DFT results

ZrTiV2N4 (P2/m), biaxially strained by +2.4% in the (001) plane by PBE (remark: doubtful) → density of states within about 0.2 eV of the Fermi level 0.590 states/eV per atom, energy relative to the unstrained cell 16.47 meV/atom, mean in-plane stress, positive in tension 11.18 GPa
Ag5AuSn2 (Amm2) by PBEsol → density of states within about 0.2 eV of the Fermi level 0.265 states/eV per atom
Ta2Ru2NiCo3 (C2/m) by LDA (VWN) → density of states within about 0.2 eV of the Fermi level 1.042 states/eV per atom
KMnP (P4/nmm) by PBEsol (remark: not the ground state) → density of states within about 0.2 eV of the Fermi level 0.765 states/eV per atom, spin polarisation near the Fermi level -46.18 %, largest spin moment on one atom 1.642 μB; vs expt.: ordered moment = 3.96 μB (powder, for Mn, 12 K, neutron diffraction)
TiPtSe4 (P-3m1) by MS2 → density of states within about 0.2 eV of the Fermi level 0.223 states/eV per atom
Co3NiSi4 (R3) by LDA → density of states within about 0.2 eV of the Fermi level 0.382 states/eV per atom
Pb2ZrNbO6 (P4/mmm), +1% uniaxial strain along [001] by TPSS → density of states within about 0.2 eV of the Fermi level 0.338 states/eV per atom, energy relative to the unstrained cell 1.078 meV/atom, uniaxial stress, positive in tension 2.709 GPa
Au2PdSn (C2/m), at 0.5 GPa by PW91 → density of states within about 0.2 eV of the Fermi level 0.413 states/eV per atom, mean Fermi velocity 8.474 10⁵ m/s
Bi2RuFeO6 (R3) by PBEsol → density of states within about 0.2 eV of the Fermi level 0.653 states/eV per atom, spin polarisation near the Fermi level 24.93 %, largest spin moment on one atom 3.576 μB
InGaNSb (P3m1), +1% biaxial strain in the (0001) plane by r2SCAN → density of states within about 0.2 eV of the Fermi level 0.181 states/eV per atom
ε-Cu3Sn (Pmmn), (001) in-plane biaxial strain of +3.6%, no out-of-plane cell relaxation by PBEsol → density of states within about 0.2 eV of the Fermi level 0.271 states/eV per atom, mean in-plane stress, positive in tension 8.526 GPa
WMo (Cmmm), uniaxial strain ε = -1.6% along [001] by TPSS → density of states within about 0.2 eV of the Fermi level 0.528 states/eV per atom, mean Fermi velocity 7.674 10⁵ m/s
Mo2Ti2CN3 (R3m), at the lattice parameters of Zr2Ti2CN3 by PBEsol → density of states within about 0.2 eV of the Fermi level 0.498 states/eV per atom
Os2FeSn (Fm-3m) by WC → density of states within about 0.2 eV of the Fermi level 0.893 states/eV per atom, mean Fermi velocity 2.954 10⁵ m/s, spin polarisation near the Fermi level 24.17 %, largest spin moment on one atom 2.880 μB
YSnPI2 (P-6m2), at 6 GPa by rVV10 (remark: doubtful) → density of states within about 0.2 eV of the Fermi level 0.215 states/eV per atom
Ca2SnPBr3 (P4/mmm) by r2SCAN → density of states within about 0.2 eV of the Fermi level 0.075 states/eV per atom